Calculated properties

According to DFT (r2SCAN), CdHgSSe [Ima2] has a ΔHf of -0.49 eV per atom.
According to DFT (PBEsol), Ag3TlHfS4 [P-43m] (remark: doubtful: two programs disagree under PBEsol) has a transverse wave speed cT in a polycrystalline solid of 0.988 km s⁻¹ and a θD^el of 113.1 K.
According to DFT (r2SCAN), InScO3 [R3m] has a ΔHf of -2.78 eV per atom.
At the hybrid DFT (HSE06) level, MnIrZn4 [C2/m] (remark: doubtful: it includes the strain energy of another functional's geometry) shows a ΔHf of -0.25 eV per atom.
At the DFT (PBEsol) level, LaSi3 [Pm-3m] shows a density of states N(E) averaged over approximately EF ± 0.4 eV of 0.524 states/eV per atom, a Hill-averaged shear modulus GH of 56.14 GPa, a polycrystalline Young's modulus (Hill) of 138.1 GPa, a frequency of the highest optical mode at Γ in the computed cell of 271.2 cm^-1, a Hill-averaged Poisson ratio of 0.230 and a polycrystalline P-wave velocity of 5.747 km s⁻¹.
At the PET-OMat-S (machine-learned potential) level, AgNa2AsS4 [Pmn2_1] shows a volume per atom of 25.6 Å3/atom.
According to TASK, BeCd3S4 [I-42m] (+2% uniaxial strain along [110]) has an electron band mass of 0.25 m_e.
At the GFN1-xTB (tight binding) level, TiS (titanium(II) sulfide) [P-6m2] (under 8 GPa) shows a volume per atom of 14.6 Å3/atom. In the lab, TiS (R-3m) at ambient pressure shows a volume of 14.86 Å³/atom (diffraction).
According to DFT (LDA), Ca5BiPO2 [Cm] has a harmonic average of the effective mass of holes over crystal directions of 0.547 m_e.
According to r²SCAN+D3(BJ), C3H12AlN [R3m] (at 3 GPa) (remark: doubtful) has an electron band mass of 1.82 m_e.
According to r²SCAN0, LiCuZnHfS4 [P222] (+2% uniaxial strain along [010]) has a computed minimum vertical band gap of 3.636 eV.
At the MACE-MPA-0 (machine-learned potential) level, In4AlP3Sb2 [I-4m2] shows a volume per atom of 29.0 Å3/atom.
According to hybrid DFT (HSE06), CsScH2P2O8 [P2_1/c] (under uniaxial strain of +1.5% in the [100] direction) has a computed minimum vertical band gap of 7.087 eV.
At the DFT (PBEsol) level, Ca2La3YO8 [Amm2] shows a D_calc of 5.476 g/cm^3, a mean NN distance of 2.112 Å, an a of 5.971 Å, a unit-cell parameter b of 5.968 Å, a unit-cell parameter c of 12.15 Å and an average of the 6 shortest interatomic distances from the Ca site of 2.194 Å.
At the rVV10 level, Ni7LiCu4 [Pmm2] (remark: doubtful: it includes the strain energy of another functional's geometry) shows a ΔHf of 0.02 eV per atom.
At the SevenNet-l3i5 (machine-learned potential) level, Pt2Pd3Ni3 [Pmmm] shows a Hill-averaged shear modulus GH of 67.84 GPa, a polycrystalline Young's modulus (Hill) of 182.4 GPa, a Hill-averaged Poisson ratio of 0.345, a polycrystalline P-wave velocity of 4.641 km s⁻¹, a transverse wave speed cT in a polycrystalline solid of 2.260 km s⁻¹ and a θD^el of 314.9 K.
At the DFT (r2SCAN) level, K2Li2HfS4 [C2/m] shows a bulk modulus K of 41 GPa.
According to PBEsol+SOC, RuSn2 [I4/mcm] (-2.4% uniaxial strain along [100]) has a computed energy gap of 0.00 eV.
At the MS0 level, Pb2SnSiAs4 [I-4] shows a ΔHf of 0.11 eV per atom.
According to DFT (PBEsol), CoO (cobalt monoxide) [F-43m] (UUDD spin arrangement) has a density of states N(E) averaged over approximately EF ± 0.4 eV of 0.905 states/eV per atom and an E − E(parallel-spin start) of -43.12 meV per Co atom.
At the SevenNet-l3i5 (machine-learned potential) level, AgCu2SbSe4 [I-42m] (remark: without LO-TO splitting) shows a highest Γ-point phonon frequency of 197 cm^-1.
At the revM11 level, K5AuAs2 [R-3m] shows a computed energy gap of 5.40 eV.
At the MVS level, CuAuAl2Te4 [I-4] (under 2 GPa) shows an electron band mass of 0.40 m_e.
At the B1WC level, AgSO3 [P21/m] shows a computed energy gap of 2.34 eV.
At the DFT (PBEsol) level, Sr2AuZn [P21/m] shows a computed energy gap of 0.00 eV.
According to SevenNet-l3i5 (machine-learned potential), LuGa2Al2 [I4/mmm] (remark: without LO-TO splitting) has a highest Γ-point phonon frequency of 261 cm^-1.
At the DFT (r2SCAN) level, MgHg2Te3 [Cmc21] shows a ΔHf of -0.47 eV per atom.
According to hybrid DFT (HSE06), CdS [R3m] (at 4.5 GPa) has a computed minimum vertical band gap of 2.315 eV and a harmonic average of the effective mass of holes over crystal directions of 0.398 m_e. As measured, CdS (P63mc) at ambient pressure has a band gap of 2.42 eV (bulk) and a hole mass of 0.8 m_e (density-of-states).
At the DFT (PBEsol) level, Ir3Au [P4/mmm] shows a ΔHf of 0.18 eV per atom.
At the MACE-MPA-0 (machine-learned potential) level, Cd4S2SeTe [P3m1] shows a Hill-averaged shear modulus GH of 13.57 GPa, a polycrystalline Young's modulus (Hill) of 36.69 GPa, an elastic modulus C11 of 58.82 GPa, an elastic modulus C12 of 34.14 GPa, an elastic modulus C13 of 28.49 GPa and an elastic modulus C33 of 70.84 GPa.
According to TASK, SrTaNO2 [Pmc2_1] (under uniaxial strain of +1% in the [010] direction) has a median optical transition energy of 7.582 eV.
According to hybrid DFT (HSE06), UAg2Si2 [I4/mmm] (remark: doubtful) has a lowest optical-branch frequency at the BZ center (negative for an imaginary mode) of 95.41 cm^-1.